L10 TiHg: calculated and measured properties

### Volume
| source | value | notes |
|---|---|---|
| LDA | 17.27 Å³/atom | calculated |
| GGA-PBEsol | 17.9 Å³/atom | calculated |
| experiment | 18.29 Å³/atom | diffraction |